1. Al₄Ga₃B₃P₈As₂ (Cm, no. 8): DFT-r2SCAN cell volume per atom 18 A^3/atom
2. Ca₂Zn₃Ge(110) (Pmc2₁, no. 26), 11.4 Å thick film: DFT (LDA) (remark: doubtful: it includes the strain energy of another functional's geometry) surface energy 1.6 J/m²
3. RbMgCrF₆(11-20) (P312, no. 149), 5.2 Å thick film: DFT-r2SCAN calculated bandgap 2.4 eV
4. thallium arsenic selenide(11-20) (R3m, no. 160), 4.9 Å thick film: DFT-PBEsol surface energy 0.2 J/m²
5. CePdSb(11-20) (P6₃/mmc, no. 194), 4.6 Å thick film: DFT-PBEsol mean nearest-neighbour (NN) spacing 2.744 Å, z_max − z_min of the slab's atomic positions 2.927 Å, shortest nearest-neighbor distance 2.700 Å
6. HfZrNb₂N₄ (P-6m2, no. 187), B-for-N substitution (next to 3 Nb and 3 Zr), substituted fraction x = 1/16: r2SCAN+SOC (remark: doubtful: it includes the strain energy of another functional's geometry) substitutional energy 2.2 eV
7. dipotassium diselenide (P-62m, no. 189), neutral vacancy on the K sublattice (site 1 of 2), cell size N_atoms = 36: DFT-r2SCAN avg. 1NN radial relaxation around the defect (+ outward, − inward) 0.115 Å, maximum atomic displacement in the host lattice 0.191 Å
8. SiBiTe₃ (R-3, no. 148): DFT (LDA) m_h* (harmonic average over directions) 0.672 m₀
9. Zr₃Ir₂NiZn₂Ga (Cm, no. 8), Sc-for-Zr substitution (site 1 of 2), substituted fraction x = 1/9: DFT-PBEsol electronic density of states near the Fermi level (within about 0.4 eV) 0.644 states/eV per atom
10. Ti₂VPd (Ama2, no. 40): DFT-HSE06 electronic density of states near the Fermi level (within about 0.4 eV) 0.645 states/eV per atom
11. Zr6C3N2 (C2/m), neutral N vacancy, 33-atom cell, from the pure elements: DFT-PBEsol defect formation energy 3.9 eV
12. MgLaCu2Al (I-4m2), Sr substituting for La, 1 in 5: DFT-PBEsol electronic density of states near the Fermi level (within about 0.4 eV) 0.702 states/eV per atom
13. WMoCrC₃(11-20) (P3m1, no. 156), 8.5 Å thick film: DFT-r2SCAN surface energy 3.6 J/m²
14. Al5As3Se3 (Pmm2): RS-DDH calculated bandgap 2.1 eV
15. Ti₂NbRh₃(110) (P4/mmm, no. 123), 8.2 Å thick film: DFT-r2SCAN electronic density of states near the Fermi level (within about 0.2 eV) 0.799 states/eV per atom
16. ZrS2 (P63mc), Hf substituting for Zr, 1 in 8: HSE06+D3(BJ) calculated largest gap near E_F 1.742 eV, calculated gap between the highest occupied and lowest unoccupied levels 1.742 eV [lab value: undoped ZrS2 (1T octahedral layered, P-3m1): band gap = 1.68 eV]
17. Ba₄Pb₂Bi₅ (P2/m, no. 10): DFT (LDA) cell volume per atom 37 A^3/atom
18. Mg₃HfZr₁₂ (P4/mmm, no. 123), Cu-for-Mg substitution (site 1 of 2), substituted fraction x = 1/6: SG4 electronic density of states near the Fermi level (within about 0.4 eV) 1.145 states/eV per atom
19. SrMg₂PtSi (I4mm, no. 107): PET-OMat-S (machine-learned potential) (remark: without LO-TO splitting) highest optical phonon frequency at Γ 316 cm⁻¹
20. HgCoC₄N₄Se₄ (P1, no. 1): HLE16 maximum site-projected spin moment 2.564 μB
21. MgCoNi₂C (P4/mmm, no. 123): AM05 electronic density of states near the Fermi level (within about 0.4 eV) 0.650 states/eV per atom
22. Hf2WTiO8 (C2), neutral Hf vacancy, 36-atom cell, from the pure elements: r2SCAN+D3(BJ) (remark: doubtful: it includes the strain energy of another functional's geometry) defect formation energy 4.0 eV
23. V6W5Mo (Immm), (001) surface, 6.4 Å film: DFT-PBEsol surface energy 3.3 J/m²
24. Cu₃Al₄ (R3m, no. 160): PET-OMat-S (machine-learned potential) lowest q = 0 optical phonon frequency ν_opt (minus sign if imaginary) 52.44 cm⁻¹
25. Pb₅S₂Se₃(100) (Immm, no. 71), 8.5 Å thick film: DFT-r2SCAN surface energy 0.3 J/m²
26. CsNaPH(11-20) (P3m1, no. 156), 15.2 Å thick film: HISS electron affinity (EA) 1.6 eV
27. CaZnIn5 (P4/mmm), Hg substituting for Zn, 1 in 4: r2SCAN+D3(BJ) electronic density of states near the Fermi level (within about 0.4 eV) 0.380 states/eV per atom
28. CaAu6Zn6 (C2/m), Ga substituting for Zn (site 2 of 2), 1 in 12: DFT-r2SCAN length of lattice vector a 10.41 Å, unit-cell parameter b 9.319 Å, c 5.208 Å, ⟨d_NN⟩ (dopant site, 10-fold coordination) 2.707 Å, relative variation of the volume per atom 0.484 %
29. Ti₂Sn₃S₆Se₄ (P3m1, no. 156), neutral vacancy on the S sublattice (site 2 of 6), 45 atoms per supercell, pure elements as reference: rVV10 defect formation energy 2.0 eV
30. Ru₂Pt₂CuAgAl₁₂ (I4mm, no. 107): BEEF-vdW electronic density of states near the Fermi level (within about 0.4 eV) 0.358 states/eV per atom
31. Ba2Zn2AsSbF2 (P4mm), Au substituting for Zn, 1 in 8: DFT-r2SCAN length of lattice vector a 4.322 Å, c 9.783 Å, ⟨d_NN⟩ (dopant site, 8-fold coordination) 2.870 Å, relative variation of the volume per atom 0.115 %
32. LaZrNi2Ge2 (P-3m1), (11-20) surface, 6.3 Å film: vdW-DF-C09 work function 3.7 eV